Q: What does PBE+D3(BJ) give for zinc-blende AlP (F-43m) (-1.6% biaxial strain in the (001) plane)?
A: The average volume per atom is 19.9 Å^3/atom.

Q: What does PET-OMAD-S (machine-learned potential) give for beta′-ZnAg (Pm-3m, no. 221) (+1% uniaxial strain along [111])?
A: The average volume per atom is 15.2 Å^3/atom.
In experiments on unstrained ZnAg (Pm-3m), the volume is 15.72 Å³/atom (diffraction).

Q: What does GFN1-xTB (tight binding) give for Al5PAs3Sb (Imm2, no. 44)?
A: The average volume per atom is 22.2 Å^3/atom.

Q: What does PBE give for ordered Ta0.5Nb0.5C (P-6m2, no. 187)?
A: The average volume per atom is 11.6 Å^3/atom.

Q: What does rVV10 give for PbSiP2 (R3m, no. 160) (at 4 GPa)?
A: The average volume per atom is 24.1 Å^3/atom.

Task: estimate the r2SCAN result for NbZrHfN3 (I4mm, no. 107) (+2% biaxial strain in the (110) plane).
Answer: average volume per atom 11.9 Å^3/atom

Task: estimate the r2SCAN result for Ni2Pt2Co2RuMn (P4/mmm, no. 123) (-2.4% biaxial strain in the (001) plane).
Answer: average volume per atom 12.6 Å^3/atom

Task: estimate the SevenNet-l3i5 (machine-learned potential) result for TiRuLa2O6 (Fm-3m, no. 225).
Answer: average volume per atom 12.5 Å^3/atom

Q: What does SevenNet-l3i5+D3(BJ) (machine-learned potential) give for lead titanium oxide (PbTiO3) (Amm2, no. 38)?
A: The average volume per atom is 12.6 Å^3/atom.
In the lab, PbTiO3 (P4mm) shows a volume of 12.66 Å³/atom (90 K, diffraction).

Q: What does PBE give for NiAl7 (Cmmm) (-3% uniaxial strain along [100])?
A: The average volume per atom is 15.4 Å^3/atom.

Task: estimate the PBEsol result for AlCuAg2 (I-4m2, no. 119).
Answer: average volume per atom 14.9 Å^3/atom

Task: estimate the PBE result for ordered GeS0.5Se0.5 (P4/mmm, no. 123).
Answer: average volume per atom 21.5 Å^3/atom

Task: estimate the GFN1-xTB (tight binding) result for copper (Cu).
Answer: average volume per atom 14.0 Å^3/atom
In the lab, it shows a volume of 11.81 Å³/atom (diffraction).

Task: estimate the PBEsol result for Ta3WO8 (P2/m).
Answer: average volume per atom 11.5 Å^3/atom

Q: What does PBE+D3(BJ) give for ordered WS1.5Se0.5 (Cm, no. 8) (at 1 GPa)?
A: The average volume per atom is 17.7 Å^3/atom.

Task: estimate the PBE result for lanthanum yttrium oxide (LaYO3) (P3m1, no. 156) (-2.4% biaxial strain in the (11-20) plane).
Answer: average volume per atom 14.9 Å^3/atom

Q: What does PBEsol give for Ga4FeMnO8 (F-43m, no. 216) (-2.4% uniaxial strain along [110]) (remark: not the ground state)?
A: The average volume per atom is 10.5 Å^3/atom.

Task: estimate the CHGNet 0.3.0 (machine-learned potential) result for Mo2C (Pbcn).
Answer: average volume per atom 12.6 Å^3/atom

Task: estimate the PBE result for TaRu (P4/mmm) (+2% biaxial strain in the (001) plane).
Answer: average volume per atom 16.2 Å^3/atom
As measured, unstrained TaRu (P4/mmm) has a volume of 15.79 Å³/atom (diffraction).

Q: What does PBE give for ordered Ge0.75Si0.25 (P3m1, no. 156) (-4.5% biaxial strain in the (0001) plane)?
A: The average volume per atom is 21.1 Å^3/atom.

Q: What does EAM (force field) give for CoAg2Cu (Ama2) (-1% uniaxial strain along [010])?
A: The average volume per atom is 14.5 Å^3/atom.

Q: What does GFN1-xTB (tight binding) give for Ti3SiSe8 (C2/m, no. 12)?
A: The average volume per atom is 18.9 Å^3/atom.

Task: estimate the r²SCAN+rVV10 result for fluorite zirconium oxide (at 3 GPa).
Answer: average volume per atom 10.8 Å^3/atom
Measurements on ZrO2 (Fm-3m) at ambient pressure find a volume of 11.34 Å³/atom (diffraction).

Q: What does r2SCAN give for Zr2TiHfO8 (I-42m, no. 121) (+1.5% uniaxial strain along [001])?
A: The average volume per atom is 11.1 Å^3/atom.

Q: What does PBE+D3(BJ) give for NbMoSe4 (P-6m2, no. 187)?
A: The average volume per atom is 20.4 Å^3/atom.

Task: estimate the MACE-MPA-0 (machine-learned potential) result for copper dialuminide (CuAl2) (I4/mmm, no. 139) (+1.2% biaxial strain in the (001) plane).
Answer: average volume per atom 14.8 Å^3/atom
In the lab, unstrained CuAl2 (I4/mcm) shows a volume of 14.96 Å³/atom (diffraction).

Task: estimate the MEAM (force field) result for Co6Cu (R-3m) (+1% biaxial strain in the (0001) plane).
Answer: average volume per atom 11.3 Å^3/atom

Q: What does PBE+D3(BJ) give for Hf2Se3Te (Cm) (P3m1 order)?
A: The average volume per atom is 25.3 Å^3/atom.

Task: estimate the LDA result for ordered CdSe0.25S0.75 (Pm-3m, no. 221).
Answer: average volume per atom 20.1 Å^3/atom

Q: What does rigid-ion Morse (force field) give for MgZnSnO4 (Imma) (at 3 GPa)?
A: The average volume per atom is 11.2 Å^3/atom.

Task: estimate the PBEsol result for FeMnY2O6 (P-6m2, no. 187) (at 4 GPa) (remark: not the ground state).
Answer: average volume per atom 12.0 Å^3/atom

Q: What does r2SCAN give for GaAlIn2O6 (R3, no. 146) (+2.4% biaxial strain in the (0001) plane)?
A: The average volume per atom is 11.1 Å^3/atom.